{"compound": "Bi₅SbTe₉", "system": "ultrathin sheet", "method": "LDA", "electron affinity [eV]": 4.75}
{"compound": "(100) AlAs₂Ga₂P surface", "space_group": "#44", "system": "thickness t = 6.0 Å", "method": "HSE06@PBE", "electron affinity [eV]": 4.61}
{"compound": "Sb₂Se₂Te", "system": "ultrathin sheet", "method": "HSE06", "electron affinity [eV]": 4.72}
{"compound": "(010) Cd₂O₄Sn surface", "space_group": "#55", "system": "thickness t = 10.0 Å", "method": "PBE", "electron affinity [eV]": 5.23}
{"compound": "zinc-blende GaSb", "space_group": "F-43m", "system": "(110) surface, 13.2 Å film", "measured": "electron affinity 4.06 eV (single crystal, (110) face, photoelectric threshold minus gap)", "method": "LDA", "electron affinity [eV]": 4.19}
{"compound": "(0001) rhombohedral In₂O₃ surface", "system": "thickness t = 7.4 Å", "measured": "In2O3 (Ia-3): electron affinity 4.5 eV", "method": "PBE", "electron affinity [eV]": 5.01}
{"compound": "(010) GeSiSn surface", "space_group": "#8", "system": "d_slab = 4.2 Å, hydrogen termination", "method": "PBEsol", "electron affinity [eV]": 3.09}
{"compound": "Cd2AsCl", "space_group": "P3m1", "system": "(11-20) surface, 4.5 Å film", "method": "PBE", "electron affinity [eV]": 3.74}
{"compound": "α-cristobalite SiO2", "space_group": "P41212", "system": "(001) surface, 5.3 Å film", "measured": "SiO2 (amorphous): electron affinity 0.9 eV (300 K, approximate)", "method": "r2SCAN", "electron affinity [eV]": 4.21}
{"compound": "ZrO2", "space_group": "P42/nmc", "system": "(100) surface, 7.2 Å film", "measured": "ZrO2 (phase not stated): electron affinity 2.5 eV", "method": "PBEsol", "electron affinity [eV]": 2.45}
{"compound": "(10-10) wurtzite InP surface", "space_group": "#186", "system": "thickness t = 7.2 Å", "measured": "InP (zinc blende, F-43m): electron affinity 4.38 eV (300 K)", "method": "PBEsol", "electron affinity [eV]": 4.01}
{"compound": "(10-10) hexagonal-diamond Ge surface", "system": "d_slab = 10.4 Å, hydrogen termination", "method": "HSE06", "electron affinity [eV]": 3.31}
{"compound": "PtS2", "system": "sheet", "method": "WC", "electron affinity [eV]": 4.65}
{"compound": "PtS₃Se₃Sn₂", "space_group": "#8", "system": "ultrathin sheet, number of layers: 1", "method": "PBE", "remark": "doubtful", "electron affinity [eV]": 4.66}
{"compound": "In2Ga2AlP5", "space_group": "R3m", "system": "(11-20) surface, 7.9 Å film", "method": "revPBE+D3(BJ)", "electron affinity [eV]": 3.95}
{"compound": "WSSe", "space_group": "R3m", "system": "sheet, 3 layers", "method": "LDA", "remark": "doubtful", "electron affinity [eV]": 5.28}
{"compound": "(110) ordered Ge₀.₅Si₀.₅O₂ surface", "space_group": "#20", "system": "thickness t = 10.0 Å", "method": "PBE", "electron affinity [eV]": 4.26}
{"compound": "Bi₄Sb₂Se₆Te₃", "system": "ultrathin sheet", "method": "HSE06", "electron affinity [eV]": 4.75}
{"compound": "(110) rocksalt PbSe surface", "space_group": "#225", "system": "thickness t = 17.6 Å", "measured": "PbSe (Fm-3m): electron affinity 4.2 eV", "method": "PBE", "electron affinity [eV]": 3.86}
{"compound": "GaSe", "system": "ultrathin sheet, biaxially strained in-plane by +2%", "method": "PBEsol", "electron affinity [eV]": 4.14}
{"compound": "In3P2As", "space_group": "P3m1", "system": "(11-20) surface, 6.4 Å film", "method": "HSE06@PBE", "electron affinity [eV]": 4.29}
{"compound": "(11-20) MgPbSeTe surface", "space_group": "#160", "system": "thickness t = 6.4 Å", "method": "PBE", "electron affinity [eV]": 3.86}
{"compound": "(001) rocksalt BaO surface", "space_group": "#225", "system": "thickness t = 14.0 Å", "measured": "BaO (Fm-3m): electron affinity 1 eV", "method": "HSE06@PBE", "electron affinity [eV]": 0.92}
{"compound": "beta-InSe", "system": "ultrathin sheet, number of layers: 1", "measured": "InSe (layered, R3m): electron affinity 4.45 eV (few layers)", "method": "PBE+D3(BJ)", "electron affinity [eV]": 4.37}